Q: What does HSE06 give for RbBe3ZnPAs2 [Pmm2]?
A: The mean electron effective mass is 0.31 m_e.

Task: estimate the r2SCAN result for CuIr$_{2}$Ba [R3m, No. 160] (remark: without LO-TO splitting).
Answer: highest zone-center phonon frequency 222 cm-1

Task: estimate the rVV10 result for CaSrI$_{4}$ [P2/m, No. 10] (biaxially strained by -1% in the (100) plane).
Answer: volume 42.0 Å³/atom

Task: estimate the PBEsol result for SnInNi$_{2}$ [Cmcm, No. 63].
Answer: density of states within about 0.2 eV of the Fermi level 0.296 states/eV per atom, shear modulus (Hill average) 31.81 GPa, Young's modulus (Hill average) 88.17 GPa, Poisson's ratio (Hill average) 0.386, longitudinal speed of sound in a polycrystal 4.223 km/s and transverse speed of sound in a polycrystal 1.821 km/s

Q: What does LDA give for Al$_{2}$GaPSb$_{2}$ [Imm2, No. 44]?
A: The calculated band gap is 0.45 eV.

Q: What does N12 give for La$_{4}$Se$_{3}$S$_{3}$ [Pmc2$_{1}$, No. 26]?
A: The calculated band gap is 0.93 eV.

Q: What does r2SCAN give for TaCo2B2 [I4/mmm]?
A: The formation energy is -0.51 eV/atom.

Q: What does PET-OMAD-S (machine-learned potential) give for BiSnCu [P6$_{3}$mc, No. 186]?
A: The formation energy is 0.08 eV/atom.

Measurements on GaTi2 (P63/mmc) find a volume of 16.15 Å³/atom (diffraction).
Task: estimate the PET-MAD-S 1.6 (machine-learned potential) result for GaTi$_{2}$ [Cmcm, No. 63].
Answer: volume 16.1 Å³/atom

Task: estimate the EV93 result for anti-CdI2-type dititanium oxide.
Answer: density of states within about 0.4 eV of the Fermi level 0.391 states/eV per atom

Task: estimate the BEEF-vdW result for MgRbAsBr$_{5}$Cl [P1, No. 1].
Answer: mean electron effective mass 1.38 m_e

Task: estimate the AM05 result for AlB$_{3}$N$_{3}$P [Cm, No. 8] (remark: doubtful: it includes the strain energy of another functional's geometry).
Answer: formation energy -0.63 eV/atom

Q: What does MACE-MPA-0+D3(BJ) (machine-learned potential) give for α-Bi2SeO5 [Aem2] (+0.8% uniaxial strain along [001])?
A: The lowest optical phonon at the zone centre (negative if imaginary) is -39.17 cm⁻¹.

Task: estimate the MACE-MPA-0 (machine-learned potential) result for CuPd$_{5}$ [P4/mmm, No. 123].
Answer: lowest optical phonon at the zone centre (negative if imaginary) 70.43 cm⁻¹

Task: estimate the HSE06 result for Sc$_{5}$P$_{4}$As [Immm, No. 71].
Answer: formation energy -1.69 eV/atom

Task: estimate the PBEsol result for PtZn3 [P4/mmm].
Answer: elastic Debye temperature 219.5 K